Benchmark for adamantane (C10H16) (P-421c)

Volume. Calculations give 7.04 Å³/atom with r²SCAN+rVV10. Measurements give 7.38 Å³/atom (diffraction).